DFT results

Within DFT (r2SCAN), AcSCl [#216] (-1% isotropic strain within the (111) plane) is found to have a volume of 29 Å³/atom. Within DFT (LDA), antifluorite K2O [#225] is found to have a volume of 20 Å³/atom. Experiment gives K2O (Fm-3m) a volume of 22.22 Å³/atom (diffraction). Within PET-MAD-S 1.6+D3(BJ) (machine-learned potential), Sn2ZnBeN4 [#82] is found to have a volume of 12 Å³/atom. Within DFT (PBEsol), Mg3Cu4Al [P4/mmm] is found to have a volume of 14 Å³/atom. Within rev-vdW-DF2, SrScGa [P4/nmm] is found to have a volume of 28 Å³/atom. Within DFT (PBEsol), Zr4WCr [P4/mmm] is found to have a volume of 19 Å³/atom. TiZrPt2S4Se4 [#12] was studied in optB88-vdW, where its volume equals 22 Å³/atom. PbZn2O4 [#227] was studied in r2SCAN+rVV10, where its volume equals 12 Å³/atom.